DFT results

PBEsol predicts that NbCrN₂ in P4/mmm, tetragonal has a magnetization M of 0.58 μB/atom.
SevenNet-0 (machine-learned potential) gives CsTiOSe in Pmm2, orthorhombic (remark: without LO-TO splitting) a highest Γ-point phonon frequency of 412 cm⁻¹.
PBE gives Ti₆TaVC₄ in Cm, monoclinic (under 9 GPa pressure) a maximum distance from Ti to its first-shell neighbors of 2.108 angstrom and a volumetric strain of -5.159 %.
PBE predicts that K₂PbCuCl₆ in Fm-3m, cubic (under 1.5 GPa pressure) (remark: doubtful) has a density of states N(E) averaged over approximately E_F ± 0.2 eV of 0.168 states/eV per atom.
WC predicts that AuCu I has a c-axis resistivity–mean free path product of 9.106 10⁻¹⁶ Ω m².
Experimentally, unstrained Hf (P63/mmc) has a band gap of 0 eV (a metal, no gap). PBE predicts that hcp Hf in P6₃/mmc, hexagonal (+1% strain applied along the [11-20] axis) has a calculated energy band gap of 0.00 eV.
PBE+rVV10L gives ordered W₀.₂₅Mo₀.₇₅Te₂ in Pm, monoclinic (biaxially strained by +2% in the (001) plane) a volume per atom of 26.0 Å^3/atom.
PBEsol gives Sr2HfPbO6 in P4/mmm an E_form of -2.58 eV per atom.
PBEsol predicts that Sn3Ge2SiN8 in Pm (+2% biaxial strain in the (001) plane) has a calculated energy band gap of 0.91 eV.
LAK gives a nanosheet of ordered ZrS₁.₅Se₀.₅ a calculated min. direct gap of 1.531 eV.
Measurements on Al3Co (phase not stated) find a formation enthalpy of -36.4 kcal/mol (298 K). MACE-MPA-0 (machine-learned potential) gives Al3Co in Imm2 an E_form of -0.24 eV per atom.
PBEsol predicts that ordered CdS₀.₂₅Se₀.₅Te₀.₂₅ in P3m1, trigonal (under biaxial strain of +2% in the (0001) plane, other dimensions fixed) has a mean distance to the closest neighbouring atom of 2.649 angstrom, a shortest center-to-vertex distance in the Se coordination polyhedron of 2.658 angstrom and a maximum distance from Se to its first-shell neighbors of 2.683 angstrom.
PBEsol gives Li₂AuGe in F-43m, cubic (-0.8% strain applied along the [001] axis) a density of states N(E) averaged over approximately E_F ± 0.2 eV of 0.256 states/eV per atom, an average Fermi velocity of 9.730 10⁵ m/s, a strain energy E_s of 0.123 meV atom⁻¹ and an axial stress under uniaxial loading (tensile positive) of -0.301 GPa.
WC gives layered LiNiO₂ in R-3m, rhombohedral (biaxially strained by +2.4% in the (0001) plane) a magnetization M of 0.25 μB/atom.
SevenNet-0 (machine-learned potential) predicts that Co2B in I4/mcm (+3% biaxial strain in the (001) plane) has a strain energy E_s of 15.03 meV atom⁻¹ and an average in-plane normal stress (+ tensile, − compressive) of 8.509 GPa.
PBE+D3(BJ) gives TiS₂ in P-3m1, trigonal (under biaxial strain of +3% in the (0001) plane, other dimensions fixed) a min. optical phonon freq. at Γ (imag. as negative) of 130.9 cm⁻¹.